| Compound | Symmetry | System | Method | Remark | Result | experimental value |
|---|---|---|---|---|---|---|
| Mo2 S3 Te1 | Cm, #8 | freestanding sheet, 1 layer | r²SCAN+D3(BJ) | - | CBM effective mass 0.57 m0 | - |
| Cu3Au-type Cu3Pt(111) slab | - | 10.6 Å film | PBE | doubtful: it includes the strain energy of another functional's geometry | E_surf 1.32 J m-2 | - |
| C2 Ge1 Sn3 | P3m1, #156 | neutral interstitial Cu atom (Cu_i), 24-atom cell | PBE | - | displacement d_max of the most displaced host atom 0.755 Å | - |
| Pt2 Si3(0001) slab | P63/mmc, #194 | 12.1 Å film | PBEsol | - | electronic DOS in a window of about ±0.2 eV centered on the Fermi energy 0.296 states/eV per atom | - |
| Lu1 N3 Sc2(10-10) slab | P-3m1, #164 | 11.2 Å film | PBEsol | - | electronic DOS in a window of about ±0.2 eV centered on the Fermi energy 0.241 states/eV per atom | - |
| ScBiSb2Se3Te3 | Pm | sheet, 2 layers | PBE+D3(BJ) | - | mean distance to the closest neighbouring atom 2.815 Å; thickness d from the bottommost to the topmost atom 17.14 Å; mean layer spacing 9.907 Å | - |
| AuSb2 | Pa-3 | (001) surface, 6.7 Å film | PBEsol | - | E_surf 0.55 J m-2 | - |
| 3R-tungsten disulphide | - | freestanding sheet, 2 layers | HSE06@PBE | doubtful | ionization energy 5.48 eV | WS2 (R3m): ionisation energy = 5.74 eV (film, 1 layer) |